zinc-blende CdS [F-43m]
functional: DFT-HSE06
theoretical smallest direct gap: 1.906 eV
measured: band gap 2.4 eV (sphalerite)

tetragonal Cu3Al3SiSe8 [P-4]
functional: GW (G₀W₀@r2SCAN)
theoretical smallest direct gap: 2.295 eV

rutile SnO2 [P42/mnm]
functional: DFT-HSE06
theoretical smallest direct gap: 2.795 eV
measured: band gap 3.6 eV (300 K, optical)

tetragonal NaLi2F3 [I4/mmm]
functional: GW (G₀W₀@HSE06)
theoretical smallest direct gap: 11.03 eV

orthorhombic B4PAsSb2 [Pmm2]
functional: DFT-PBEsol
theoretical smallest direct gap: 0.200 eV

rhombohedral AgBiSTe [R3m]
functional: DFT-PBEsol
theoretical smallest direct gap: 1.096 eV

defect chalcopyrite CdIn2Te4 [I-4]
functional: DFT-HSE06
theoretical smallest direct gap: 1.606 eV
measured: smallest direct gap 1.25 eV (293 K, unpolarized, optical absorption)

tetragonal ordered Hg0.2Zn0.8Te [I-4m2], at 2 GPa
functional: DFT-r2SCAN
theoretical smallest direct gap: 1.295 eV

Sb2O2S [C2/c]
functional: PBE0
theoretical smallest direct gap: 2.445 eV

orthorhombic Fe2BiSbO8 [Immm], +2.4% uniaxial strain along [100], other dimensions held
functional: DFT-r2SCAN
theoretical smallest direct gap: 0.742 eV

ScGaCO [P63mc]
functional: MS0
theoretical smallest direct gap: 2.711 eV

BaZnO2 [R-3m]
functional: DFT-HSE06
theoretical smallest direct gap: 4.555 eV

monoclinic LaAuSe2 [C2/m], -3% biaxial strain in the (001) plane
functional: DFT (LDA)
theoretical smallest direct gap: 0.863 eV

KIrS2 [R3m]
functional: GW (G₀W₀@r2SCAN)
theoretical smallest direct gap: 2.235 eV

rhombohedral ordered Sc0.4In0.2Al0.4N [R3m]
functional: SOGGA
theoretical smallest direct gap: 1.595 eV

monoclinic CaMg2Ga2N4 [Cm]
functional: DD-PBE0+SOC
theoretical smallest direct gap: 3.042 eV